Simulation summary

Calculations on EuAg₃Au₂ (space group Cmmm) with LDA (VWN) yield a largest single-site spin moment (m_max) of 6.766 Bohr magnetons.
With DFT-PBE, we obtain for cubic perovskite calcium ruthenium trioxide (constrained to the SrRuO₃ lattice) (remark: doubtful) a largest single-site spin moment (m_max) of 1.397 Bohr magnetons.
Calculations on Mn₆InO₈ (space group R-3m) with DFT (r2SCAN) yield a largest single-site spin moment (m_max) of 4.280 Bohr magnetons.
Calculations on Sr₃LuFeO₆ (space group R-3c) with DFT (r2SCAN) yield a largest single-site spin moment (m_max) of 4.060 Bohr magnetons.
Calculations on a 2D form of NiClI with DFT-PBEsol yield a largest single-site spin moment (m_max) of 1.301 Bohr magnetons.
Calculations on BaSrMn₄O₈ (space group Immm) with PBE+U yield a largest single-site spin moment (m_max) of 3.740 Bohr magnetons.
Calculations on CaMnO₂ (space group C2/m) (ε_biax = -2.4% in the (001) plane) with DFT-PBE yield a largest single-site spin moment (m_max) of 4.406 Bohr magnetons and an average of the two in-plane principal stresses (tension taken as positive) of -6.399 GPa.
Calculations on LiCr3O8 (space group Pnnm) (-1% uniaxial strain along [001]) with r2SCAN0 (remark: not the ground state) yield a largest single-site spin moment (m_max) of 2.429 Bohr magnetons.
Experimentally, MnGa4 (Im-3m) has an ordered moment of 0.8 μB (cubic PtHg4 type, for Mn, 1.5 K, neutron powder diffraction). With DFT-PBE, we obtain for MnGa₄ (space group Im-3m) a largest single-site spin moment (m_max) of 1.214 Bohr magnetons.
Experimentally, CdCr2S4 (normal cubic spinel, Fd-3m) has an ordered moment of 3 μB (single crystal, for Cr, 2 K, SQUID magnetometry). Calculations on spinel cadmium thiochromite (magnetic ordering: ferromagnetic) with PBEsol+U yield a largest single-site spin moment (m_max) of 3.217 Bohr magnetons.
With hybrid DFT (HSE06), we obtain for Cr₂AlNbSe₆ (space group R3) (ε_biax = -0.75% in the (0001) plane) a largest single-site spin moment (m_max) of 3.015 Bohr magnetons.
Calculations on Ba₃RhFeO₆ (space group R-3c) with DFT (r2SCAN) yield a largest single-site spin moment (m_max) of 4.020 Bohr magnetons.
Calculations on Cd₂MnFeF₁₀ (space group P2₁/c) with PBE+U yield a largest single-site spin moment (m_max) of 4.420 Bohr magnetons.
With DFT-PBE, we obtain for MnZnO₂ (space group Pmc2₁) (-3% biaxial strain parallel to (001), zero out-of-plane strain) a largest single-site spin moment (m_max) of 4.342 Bohr magnetons, a strain energy of 20.96 meV/atom and an average of the two in-plane principal stresses (tension taken as positive) of -8.753 GPa.
With hybrid DFT (HSE06), we obtain for hexagonal YFO (space group P6₃/mmc) (remark: not the ground state) a largest single-site spin moment (m_max) of 4.221 Bohr magnetons.
Calculations on Ba2MnGaO5 (space group Ima2) with PBE+U yield a largest single-site spin moment (m_max) of 4.010 Bohr magnetons.
With LDA+U, we obtain for Na₃FeO₄ (sodium ferrate(V)) (space group Pmn2₁) (+1.6% biaxial strain parallel to (001), zero out-of-plane strain) a largest single-site spin moment (m_max) of 2.470 Bohr magnetons.
Calculations on Eu₂AlGe₃ (space group Pnma) with PBE+U yield a largest single-site spin moment (m_max) of 6.730 Bohr magnetons.
Calculations on CaFe2Nb2O9 (space group Cmc21) with DFT (r2SCAN) yield a largest single-site spin moment (m_max) of 3.990 Bohr magnetons.
Calculations on NiTeO3F (space group P21/c) with DFT (r2SCAN) yield a largest single-site spin moment (m_max) of 1.630 Bohr magnetons.
With PBE+D3+U, we obtain for TmAu (space group Pm-3m) (on the lattice of TmHg) a largest single-site spin moment (m_max) of 1.405 Bohr magnetons.
Calculations on a 2D form of CrBr₃ (chromic bromide) (biaxially strained in plane by +0.5%) with DFT-PBE yield a largest single-site spin moment (m_max) of 2.780 Bohr magnetons, a strain energy of 0.122 meV/atom and an average in-plane stress σ2D (+ tensile, − compressive) of 0.194 N/m.
Calculations on NaLiCoO₂ (space group P2₁/c) with PBE+U yield a largest single-site spin moment (m_max) of 2.600 Bohr magnetons.
With vdW-DF-cx, we obtain for Co₃PO₄F₃ (space group R3) a largest single-site spin moment (m_max) of 2.632 Bohr magnetons.
With DFT (r2SCAN), we obtain for double perovskite Bi₂MnNiO₆ (space group P2₁/c) a largest single-site spin moment (m_max) of 3.000 Bohr magnetons.
Calculations on Ba₂Co₂CrF₁₂ (space group P-1) with PBE+U yield a largest single-site spin moment (m_max) of 3.040 Bohr magnetons.
Calculations on FePtGe₂ (space group P2₁) (ε_biax = -1.2% in the (001) plane) with DFT-PBE yield a largest single-site spin moment (m_max) of 1.708 Bohr magnetons, a strain energy of 1.870 meV/atom and an average of the two in-plane principal stresses (tension taken as positive) of -1.667 GPa.
Calculations on MnZn₄ (space group Im-3m) (uniaxial strain ∥ [001]: +2%) with DFT-PBEsol (remark: not the ground state) yield a largest single-site spin moment (m_max) of 2.778 Bohr magnetons, a strain energy of 0.047 meV/atom and a uniaxial stress σ (positive in tension) of 0.067 GPa.
Calculations on CsRbMnCl₄ (space group I4mm) (opposite spins on successive (001) layers) with DFT (r2SCAN) yield a largest single-site spin moment (m_max) of 4.555 Bohr magnetons.
As measured, NiF2 (P42/mnm) has an ordered moment of 2 μB (rutile, for Ni). Calculations on rutile-type nickelous fluoride with DFT (r2SCAN) yield a largest single-site spin moment (m_max) of 1.761 Bohr magnetons.
Calculations on RbMnZrF₇ (space group Cmcm) with DFT (r2SCAN) yield a largest single-site spin moment (m_max) of 4.650 Bohr magnetons.
Calculations on FeIr (space group R-3m) (+1.5% biaxial strain in the (0001) plane) with DFT-PBEsol yield a largest single-site spin moment (m_max) of 2.619 Bohr magnetons, a strain energy of 10.40 meV/atom and an average of the two in-plane principal stresses (tension taken as positive) of 8.541 GPa.